Calculated properties

Experimentally, unstrained RhLaAs (I41md) has a volume of 21.84 Å³/atom (diffraction). Calculations on RhLaAs (I41md) (ε_biax = -1.5% in the (001) plane) with r²SCAN yield a volume per atom of 21.8 Å^3/atom.
Experiment gives Ni2Ta (I4/mmm) a volume of 13.23 Å³/atom (diffraction). With HSE, we obtain for Ni2Ta (Fd-3m) a volume per atom of 12.6 Å^3/atom.
With GGA-PBEsol, we obtain for PdV (P4/mmm) a volume per atom of 13.6 Å^3/atom.
Calculations on ordered BiSeI0.5Br0.5 (Pm) with SevenNet-l3i5+D3(BJ) (machine-learned potential) yield a volume per atom of 32.8 Å^3/atom.
In the lab, Fe2As (P4/nmm) shows a volume of 13.10 Å³/atom (diffraction). Calculations on diiron arsenide (Fe2As) (P4/nmm) with GGA-PBEsol yield a volume per atom of 12.3 Å^3/atom.
With r²SCAN, we obtain for AuCNS (Pnnm) a volume per atom of 19.4 Å^3/atom.
With HISS, we obtain for Ca6NiPd2In3 (Cmmm) a volume per atom of 25.2 Å^3/atom.
Calculations on SbS2 (C2) with LDA yield a volume per atom of 21.9 Å^3/atom.
With r²SCAN, we obtain for V2NbTiN4 (P3m1) a volume per atom of 11.0 Å^3/atom.
Calculations on Cu6Pt3NiCo2 (C2/m) with r²SCAN yield a volume per atom of 12.6 Å^3/atom.
Calculations on MAX-phase GaTa2C (-1.2% uniaxial deformation along [1-100]) with GGA-PBEsol yield a volume per atom of 13.9 Å^3/atom.
Calculations on HgLiBr3 (C2/m) with rVV10 yield a volume per atom of 29.2 Å^3/atom.
With SG4, we obtain for CuCdMg2S4 (R3m) a volume per atom of 17.0 Å^3/atom.
With r²SCAN, we obtain for Cd2MgS3 (I-4m2) a volume per atom of 24.4 Å^3/atom.
Calculations on ordered Zn0.5Hg0.5Se (Cm) with LDA yield a volume per atom of 24.7 Å^3/atom.
With r2SCAN+SOC, we obtain for ordered Ti0.75Hf0.25Zn (P4/mmm) a volume per atom of 15.8 Å^3/atom.
Calculations on SnZrHfS6 (P312) with rVV10 yield a volume per atom of 23.4 Å^3/atom.
Calculations on NiRh2 (Immm) with GGA-PBEsol yield a volume per atom of 12.5 Å^3/atom.
Calculations on ordered Mg0.2Cd0.4Zn0.4S (Imm2) with WC yield a volume per atom of 22.5 Å^3/atom.
Calculations on CuPt-ordered In0.5Al0.5P (R3m) with MACE-MPA-0 (machine-learned potential) yield a volume per atom of 23.6 Å^3/atom.
Calculations on ordered InAs0.75Sb0.25 (R3m) with MS-B86bl yield a volume per atom of 30.7 Å^3/atom.
With GGA-PBEsol, we obtain for MgCu4P2 (P42/mnm) a volume per atom of 13.3 Å^3/atom.
With rev-vdW-DF2, we obtain for Ga3AlBSb5 (Imm2) a volume per atom of 27.7 Å^3/atom.
With PET-MAD-S 1.6 (machine-learned potential), we obtain for InTa7 (Fm-3m) a volume per atom of 18.6 Å^3/atom.
As measured, GaCuI4 (I-4) has a volume of 35.91 Å³/atom (diffraction). With r²SCAN, we obtain for GaCuI4 (C2) a volume per atom of 37.9 Å^3/atom.
Calculations on Ga2In (I41/amd) with vdW-DF-cx yield a volume per atom of 21.6 Å^3/atom.
Calculations on ordered GeS0.5Se1.5 (P-3m1) with r2SCAN+rVV10 yield a volume per atom of 22.2 Å^3/atom.
Calculations on Au2C (P63/mmc) with LDA yield a volume per atom of 14.0 Å^3/atom.
Calculations on caesium platinide (Cs2Pt) (Fm-3m) with LAK yield a volume per atom of 48.5 Å^3/atom.
With GGA-PBEsol, we obtain for MoNaCsCl6 (P312) (ε_biax = +1.2% in the (0001) plane) a volume per atom of 33.5 Å^3/atom.
Experiment gives NiB (Cmcm) a volume of 8.02 Å³/atom (diffraction). With LDA, we obtain for CrB-type nickel monoboride a volume per atom of 7.6 Å^3/atom.
With HSE, we obtain for GaAgMg2Ba (I4mm) a volume per atom of 26.7 Å^3/atom.